1. (010)-oriented Y₂CrMoCSi₂ surface (space group Cm, monoclinic), 3.7 Å film: PET-OMat-S (machine-learned potential) surface formation energy 1.82 J/m2
2. Ir4Co8NiPt (space group C2): r2SCAN density 14.19 g/cc, mean NN distance 2.552 Å, lattice parameter a 4.471 Å, unit cell dimension b 18.33 Å, unit cell dimension c 4.471 Å, β (conventional cell) 107.4 degrees
3. AlB₇N₄P₄ (space group Cm, monoclinic), 2D sheet, 1 layer: rVV10 electronic density of states near the Fermi level (within about 0.2 eV) 0.058 states/eV per atom
4. MoIrSi (space group Pnma): HISS electronic density of states near the Fermi level (within about 0.4 eV) 0.308 states/eV per atom
5. YAlGeO5 (space group Pbam), Ga substituting for Al, 1 in 4: HISS theoretical widest band gap in the vicinity of the Fermi level 6.991 eV, theoretical energy separation between the highest filled and lowest empty states 6.991 eV
6. (110)-oriented HfVAu₄ surface (space group P4/mmm, tetragonal), 4.9 Å film: PBEsol mean NN distance 2.751 Å, slab thickness between the outermost nuclei 2.697 Å, minimum interatomic distance 2.720 Å
7. (110)-oriented Rh₂ZnGe surface (space group Fm3̄m, cubic), 10.6 Å film: PBEsol work function Φ 4.95 eV
8. LiCaAs, (001)-cut slab, about 8 Å thick: r2SCAN ionization energy 2.70 eV
9. V5GaGe2 (space group C2/c), neutral Ge-on-V antisite (6-fold site), 32-atom cell, from the pure elements: r2SCAN E_form 1.92 eV
10. (112̄0)-oriented Sr₂YSbO₆ surface (space group R3̄, rhombohedral), 11.7 Å film: PBEsol ionization energy 5.75 eV
11. Fe3Si (space group Fm-3m), Pt substituting for Si, 1 in 8: vdW-DF2 substitution energy E_sub 1.07 eV
12. ZrPtGa2 (space group Pnma): r2SCAN+SOC electronic density of states near the Fermi level (within about 0.4 eV) 0.225 states/eV per atom
13. (112̄0)-oriented germanium(II) sulfide surface (space group R3m, rhombohedral), 7.5 Å film: PBEsol E_vac − E_CBM 4.02 eV [measured: GeS (Pnma): electron affinity = 4.11 eV (photoemission ionisation energy minus band gap)]
14. MgTlO₆I (space group P312, trigonal), neutral Tl self-interstitial, 27-atom cell, from the pure elements: MACE-MPA-0+D3(BJ) (machine-learned potential) E_form 1.87 eV
15. La₈Rh₅Co (space group I4̄, tetragonal): PBEsol electronic density of states near the Fermi level (within about 0.4 eV) 0.593 states/eV per atom
16. RbTeS₂ (space group P1, triclinic): r2SCAN atomic volume 33.4 Å³/atom
17. TaTi₂SnSe₈ (space group P3m1, trigonal): rVV10 electronic density of states near the Fermi level (within about 0.4 eV) 0.422 states/eV per atom, Voigt–Reuss–Hill shear modulus 21.61 GPa, E_Hill 54.55 GPa, second-order elastic constant C11 109.6 GPa, second-order elastic constant C12 28.54 GPa, second-order elastic constant C13 15.54 GPa
18. Y2LuAu5 (space group Amm2): PBEsol S-wave velocity of the polycrystalline material 1.640 km s⁻¹, θD from the mean sound velocity 198.3 K
19. Au₂GaSn₂ (space group Cmc2₁, orthorhombic), Al at the Ga position, 1 in 6: r2SCAN substitution energy E_sub -0.18 eV
20. CrIr₆Pd (space group P4/mmm, tetragonal): PBEsol electronic density of states near the Fermi level (within about 0.4 eV) 0.967 states/eV per atom, spin polarization near EF 5.46 %, maximum spin magnetic moment on a single atom 0.646 μ_B
21. Sn₂Pt₂S₃Se₅ (space group P3m1, trigonal), neutral Sn self-interstitial, 48-atom cell, from the pure elements: LDA (remark: doubtful: it includes the strain energy of another functional's geometry) E_form -0.32 eV
22. Ni2Si (space group P-62m), (10-10) surface, 16.6 Å film: HSE03 (remark: doubtful: it includes the strain energy of another functional's geometry) surface formation energy 2.24 J/m2
23. Li3Ta2NbCo3Al3 (space group Imm2): GW (G0W0 from PBEsol) theoretical VBM–CBM gap 0.90 eV
24. RuCo4Ni2 (space group I4mm), neutral Co vacancy (next to 4 Co, 4 Ni and 4 Ru), 35-atom cell: r2SCAN mean radial shift ⟨Δr⟩ of the defect's first neighbours (negative if inward) -0.024 Å, maximum host-atom displacement Δr_max 0.049 Å
25. barium indium oxide (space group P4/mmm, tetragonal): PBEsol0 theoretical widest band gap in the vicinity of the Fermi level 2.029 eV, theoretical energy separation between the highest filled and lowest empty states 2.029 eV [measured: Ba2In2O5 (Ima2): optical gap = 2.94 eV (at an unstated temperature, by diffuse reflectance spectroscopy, on a polycrystal)]
26. PtB, (11-20) film, about 9 Å thick: vdW-DF2 electronic density of states near the Fermi level (within about 0.2 eV) 0.277 states/eV per atom
27. Sr₂ScO₃F (space group P4/nmm, tetragonal), neutral Sr-site vacancy (22-fold site), 28-atom cell, from the pure elements: PBEsol E_form 8.95 eV
28. CaLaZnIn, (110)-cut slab, about 8 Å thick, with Eu for the outermost Ca: HSE06 theoretical VBM–CBM gap 0.00 eV
29. B4 magnesium selenide, Cl at the Se position, 1 in 18: MACE-MPA-0 (machine-learned potential) substitution energy E_sub 0.05 eV
30. ZrAuGaSn (space group Pmmm), Tl substituting for Ga, 1 in 8: HISS electronic density of states near the Fermi level (within about 0.4 eV) 0.345 states/eV per atom
31. CoB (space group I41/amd), (110) surface, 4.1 Å film: PET-OMAD-S (machine-learned potential) surface formation energy 2.41 J/m2
32. Ti₆Ta₂Mo (space group P3̄, trigonal), neutral Ti on the Ta site, 27-atom cell, from the pure elements: HSE06 (remark: doubtful: it includes the strain energy of another functional's geometry) E_form -0.13 eV